At the DFT (LDA) level, SnZnO₂ (P4/nmm) shows a volume of 13.6 Å³ per atom. According to MACE-MPA-0 (machine-learned potential), AgScSe₂ (P4/mmm) has a volume of 21.7 Å³ per atom. According to PET-MAD-S 1.6 (machine-learned potential), BiAlO₃ (R3m) has a volume of 11.2 Å³ per atom. According to PET-OMat-S (machine-learned potential), AlBiFe₂O₆ (R3) (uniaxial strain ε = +3% along [0001]) has a volume of 11.6 Å³ per atom. According to DFT-PBEsol, ordered Ga₀.₅Sc₀.₅N (C2/m) has a volume of 10.4 Å³ per atom. At the MACE-MPA-0 (machine-learned potential) level, ordered Hf₀.₅Ti₀.₅SnO₄ (P3m1) shows a volume of 28.8 Å³ per atom. At the DFT-PBE level, PbAl₂TiO₆ (I-42m) (at 20 GPa) shows a volume of 9.4 Å³ per atom. In the lab, Li2AuGe (F-43m) shows a volume of 14.68 Å³/atom (diffraction). According to DFT-PBEsol, Li₂AuGe (F-43m) has a volume of 14.5 Å³ per atom. At the DFT-PBE level, In₃Ga₂N₃As₂ (Imm2) shows a volume of 18.6 Å³ per atom. At the CHGNet 0.3.0 (machine-learned potential) level, Cd₆S₃Se₂Te (P4/mmm) (at 4 GPa) shows a volume of 22.3 Å³ per atom. At the SevenNet-l3i5 (machine-learned potential) level, YSc₂N₃ (Immm) (uniaxial strain ε = +0.5% along [100]) shows a volume of 12.7 Å³ per atom. At the DFT-PBEsol level, HfZr₂CN₂ (P3m1) (uniaxial strain ε = +2.4% along [0001]) shows a volume of 12.1 Å³ per atom. At the DFT-PBE level, Co₃NiSi₈ (C2/m) (uniaxial strain ε = +2% along [100]) shows a volume of 13.0 Å³ per atom. At the revPBE level, In2GaTe3 (P-3m1) shows a volume of 30.3 Å³ per atom. According to RPBE, Sr₃LaSi₈ (R32) has a volume of 24.0 Å³ per atom. According to DFT (LDA), Zr₂AgC (P6₃/mmc) has a volume of 16.3 Å³ per atom. According to DFT-PBEsol, ordered Al₀.₇₅In₀.₂₅N (Cm) (uniaxial strain ε = +1.5% along [010]) has a volume of 11.7 Å³ per atom. At the PET-MAD-S 1.6 (machine-learned potential) level, TiNbGe₂Si₂ (C2) shows a volume of 15.1 Å³ per atom. According to DFT-PBE, AgBiO₂ (P4mm) (at 6 GPa) has a volume of 14.8 Å³ per atom. At the DFT (LDA) level, tungsten(VI) sulfide (Pm-3m) shows a volume of 24.5 Å³ per atom. Experiment gives BaTiO3 (R3m) a volume of 12.85 Å³/atom (diffraction). At the DFT-PBEsol level, barium metatitanate (P6₃/mmc) shows a volume of 14.4 Å³ per atom. At the PET-MAD-S 1.6 (machine-learned potential) level, TaNb₆C₇ (R-3m) shows a volume of 11.3 Å³ per atom. According to DFT (LDA), TaSn2S3Se3 (P3m1) (at 1.5 GPa) has a volume of 20.9 Å³ per atom. At the PBE+U level, CdZnMnO₄ (P4₁22) shows a volume of 12.0 Å³ per atom.